Computed values

crystal  space group  system  experimental value  functional  remark  result
Hf2PtNiGe2  No. 115  neutral Pt on the Hf site (Pt_Hf), relative to the pure elements, supercell of 24 atoms  -  PET-OMat-S (machine-learned potential)  -  formation enthalpy 3.08 eV
rock-salt SrTe  Fm-3m  (110) surface, 7.0 Å film  -  PW91  doubtful: it includes the strain energy of another functional's geometry  E_surf 0.61 J/m^2
C40 tantalum disilicide (0001) surface  No. 181  thickness t = 10.9 Å  -  MS2  -  DOS within ~0.2 eV of E_F 0.686 states/eV per atom
ordered Sn0.25Ge0.625Si0.125  No. 160  neutral vacancy on the Si sublattice (V_Si), 32-atom simulation cell  -  DFT-PBE  -  DOS within ~0.4 eV of E_F 0.238 states/eV per atom
RuCoNi (100) surface  No. 11  thickness t = 8.7 Å  -  RPBE  -  net magnetic moment μ 0.81 μB per atom
Bi4Se5Te  C2/m  -  -  GLLB-SC  -  calculated band gap 0.74 eV
Ga2CO (11-20) surface  No. 160  thickness t = 8.2 Å  -  DFT-PBE  doubtful: it includes the strain energy of another functional's geometry  E_surf 1.14 J/m^2
TaNbO5  No. 26  neutral native O interstitial (O_i), relative to the pure elements, supercell of 28 atoms  -  DFT-PBE  doubtful: it includes the strain energy of another functional's geometry  formation enthalpy 1.42 eV
La3Co4Sn13  No. 223  neutral vacancy on the Sn sublattice (V_Sn) (12-fold site), relative to the pure elements, supercell of 40 atoms  -  DFT-PBE  doubtful: it includes the strain energy of another functional's geometry  formation enthalpy -0.28 eV
tungsten (W)  -  (110) slab, thickness t = 11.2 Å  -  DFT-PBEsol  -  DOS within ~0.2 eV of E_F 0.704 states/eV per atom
MoW2O9  No. 65  -  -  DFT-PBE  doubtful: the gap is so narrow that the bands may be inverted  harmonic mean of the directional hole effective masses 1.937 m0
tistarite (titanium(III) oxide)  -  -  volume 10.53 Å³/atom (diffraction)  MACE-MPA-0 (machine-learned potential)  -  volume per atom 10.6 Å³/atom
Na4HgP2  No. 166  neutral vacancy on the Na sublattice (V_Na) (10-fold site), 28-atom simulation cell  -  DFT-PBEsol  doubtful  cell spin magnetic moment 0.213 μ_B; maximum local spin moment 0.015 μ_B
Si3H  -  atomically thin sheet, Br-terminated in place of the outermost H  -  PBE0@PBE  -  calculated lowest direct bandgap 2.896 eV
SnSi2C3  P3m1  neutral Sn vacancy, 24-atom cell, from the pure elements  -  PW91  -  formation enthalpy 4.47 eV
Ru2NiAl3 (010) surface  No. 65  thickness t = 12.3 Å  -  DFT-PBE  -  DOS within ~0.2 eV of E_F 0.413 states/eV per atom
ordered Sn0.25Ge0.75  No. 160  In substituting for Ge (In_Ge) (next to 1 Ge and 3 Sn), 1/21 substitution  -  DFT-PBE  -  cell parameter a 4.249 angstrom; cell length c 21.05 angstrom; ⟨d_NN⟩ (dopant site, 4-fold coordination) 2.725 angstrom; ΔV/V (per-atom volumes) 1.566 %
KFe2As2  No. 139  -  -  DFT-PBE  -  net magnetic moment μ 0.33 μB per atom
TlGa3Al4  No. 166  -  -  DFT-PBEsol  -  K_0 61 GPa
Ir3In  No. 221  -  -  LDA (VWN)  -  DOS within ~0.4 eV of E_F 1.016 states/eV per atom
hafnium silicate (HfSiO4)  No. 186  -  HfSiO4 (hafnon, zircon type, I41/amd): density 7 g/cm³  DFT-PBE  -  cell parameter a 5.869 angstrom; cell length c 9.560 angstrom; mass per unit volume 3.151 g/cm3; mean NN distance 1.693 angstrom; minimum distance between any two atoms 1.642 angstrom
dicobalt boride (Co2B)  No. 140  -  volume 8.85 Å³/atom (diffraction)  DFT-PBEsol  -  volume per atom 8.4 Å³/atom
Nb2C  P-3m1  (11-20) surface, 6.3 Å film  -  DFT (LDA)  -  DOS within ~0.2 eV of E_F 0.860 states/eV per atom
dicopper antimonide (Cu2Sb)  No. 129  -  -  r2SCAN+SOC  -  DOS within ~0.4 eV of E_F 0.281 states/eV per atom